compound, symmetry, system, experimental value, method, remark, E_form [eV/atom]
NiPS4, -, atomically thin sheet, -, LDA, -, -0.30
MgNiF4, Cmmm, -, -, PBEsol, -, -2.60
cubic strontium titanate, -, -, "formation enthalpy -1653 kJ/mol, or -3.427 eV/atom (perovskite, galvanic cell measurements)", PBEsol, -, -3.28
Cs2AuAsI6, P4/mmm, -, -, LDA, doubtful: it includes the strain energy of another functional's geometry, -0.99
titanium dioxide-II, Pbcn, -, TiO2 (phase not stated): formation enthalpy -939.7 kJ/mol (298.15 K), PBEsol, -, -3.15
Sn6S3SeTe2, C2/m, -, -, r2SCAN, -, -0.34
Cu2CdPb, Fm-3m, -, -, LDA, -, 0.28
InGaAl2O6, Cm, -, -, MACE-MPA-0 (machine-learned potential), -, -2.41
Ga4Al2N3P3, Cm, -, -, PBEsol, -, -0.47
Gd2AsO2, I4/mmm, -, -, PBEsol, -, -2.73
Sn4CSi3, Pmm2, -, -, PET-OMat-S (machine-learned potential), -, 0.42
InSbTe2, I4/mcm, -, -, PET-MAD-S 1.6 (machine-learned potential), -, -0.04
PtAgCuTa, Pmmm, -, -, PBE, -, 0.01
Al3In2N5, R-3m, -, -, PBE, doubtful: it includes the strain energy of another functional's geometry, -0.45
GeSnI4, -, atomically thin sheet, -, PBE, -, -0.57
Co3Pd3Sb2, P4mm, -, -, SCAN, doubtful: it includes the strain energy of another functional's geometry, -0.07
HfZrTa2Si4, Pmm2, -, -, MACE-MPA-0 (machine-learned potential), -, -0.38
EuCaBi, I4/mmm, -, -, PBEsol, -, -0.80
TaNbN2, P321, -, -, LDA, doubtful: it includes the strain energy of another functional's geometry, -1.57
Ba6SrV10, R-3m, -, -, PBE, -, 0.74
MgCO3 (magnesium carbonate), Pnma, -, MgCO3 (R-3c): formation enthalpy -1112.9 kJ/mol (298 K), PBEsol+D3, doubtful: it includes the strain energy of another functional's geometry, -2.12
MgHf2Nb, Pmm2, -, -, SevenNet-0 (machine-learned potential), -, 0.20
Sn3Ge4Si5, P3m1, -, -, PET-OMAD-S (machine-learned potential), -, 0.09
Sn4S5Se3, P3m1, -, -, r2SCAN, doubtful: it includes the strain energy of another functional's geometry, -0.45
Cd6SSe3Te2, P3m1, -, -, r2SCAN, -, -0.67
GeWO5, I4mm, -, -, r2SCAN, doubtful: it includes the strain energy of another functional's geometry, -1.86
K6TaNbO16, C2, -, -, MACE-MPA-0 (machine-learned potential), -, -1.58
SiSn, P63mc, -, -, PBE, -, 0.16
Ge3SiO8, R-3, -, -, PBE, -, -1.51
Sr2PdO3, Immm, -, -, LDA, -, -2.54
Ge5SiN8, R-3m, -, -, PET-OMAD-S (machine-learned potential), -, -0.32
ScNbSe6, -, atomically thin sheet, -, r2SCAN, doubtful: it includes the strain energy of another functional's geometry, -0.93